Calculated properties

| crystal | space group | system | functional | calculated E$_{g}$^dir [eV] | measured |
|---|---|---|---|---|---|
| tetragonal IrTaO$_{4}$ | I4$_{1}$md | - | SCAN0 | 3.565 | - |
| Y2CN2O2 | P63/mmc | - | LAK | 4.199 | - |
| rhombohedral Na$_{2}$TaBiO$_{6}$ | R3 | - | TASK | 2.295 | - |
| AgLi2LaP2 | P-3m1 | +1.5% uniaxial strain along [0001] | evGW0@r2SCAN | 0.695 | - |
| tetragonal K$_{3}$AgBr$_{2}$ | I4/mmm | - | MS0 | 2.217 | - |
| trigonal MgSe | P3m1 | - | WC | 2.495 | MgSe (zinc blende, F-43m): band gap 4.05 eV (300 K) |
| rhombohedral CaPb$_{2}$Br$_{6}$ | R$\bar{3}$m | - | HSE06 hybrid DFT | 3.522 | - |
| Al7P3As3Sb | R3m | on the lattice of Ga7P3As3Sb | HISS+SOC | 1.581 | - |
| orthorhombic BaTl$_{2}$S$_{4}$ | Cccm | - | r2SCAN meta-GGA | 1.835 | - |
| Ta2O5 | Pmmn | - | r2SCAN+SOC | 3.458 | Ta2O5 (Amm2): band gap 4.0 eV (powder, diffuse reflectance) |
| monoclinic Mg$_{2}$Zn$_{2}$SeTe$_{3}$ | Cm | - | DD-r2SCANH | 2.703 | - |
| LiNbO3-type ZnTiO3 | R3c | - | r2SCANh | 4.268 | ZnTiO3 (R-3): band gap 3.06 eV |
| hexagonal Y$_{2}$O$_{3}$ | P$\bar{3}$m1 | - | DFT (PBEsol) | 4.550 | Y2O3 (Ia-3): band gap 5.6 eV (approximate value) |
| CsRbGaInO4 | P2/m | - | mTASK | 4.094 | - |
| Ga4PAsSb2 | Pmm2 | - | rSCAN | 0.322 | - |
| monoclinic GaAl$_{3}$P$_{3}$Sb | Cm | - | r2SCANh | 1.117 | - |
| orthorhombic Ga$_{2}$O$_{3}$ | Pbcn | +2% biaxial strain parallel to (100) | DFT-LDA | 2.359 | unstrained Ga2O3 (β, C2/m): smallest direct gap 4.9 eV (ARPES) |
| ScNaSSe | R3m | - | DD-r2SCANH | 3.660 | - |
| LiIrS2 | P63/mmc | - | HSE06 hybrid DFT | 2.013 | - |
| monoclinic Ga$_{2}$AlInAs$_{3}$Sb | Cm | +2% biaxial strain parallel to (100) | r2SCAN meta-GGA | 0.380 | - |
| K2BeGeCl6 | R3 | - | DFT (PBEsol) | 4.110 | - |
| monoclinic Co$_{2}$SbAsO$_{2}$ | P2$_{1}$ | - | HSE06 hybrid DFT | 2.193 | - |
| trigonal SrSnF$_{6}$ | P312 | sheared by +1.8% between the [11$\bar{2}$0] and [1$\bar{1}$00] axes | HLE17 | 6.740 | - |
| ZrTiPt2Si2 | P-4m2 | -0.8% biaxial strain in the (100) plane | PBEsol+SOC | 0.957 | - |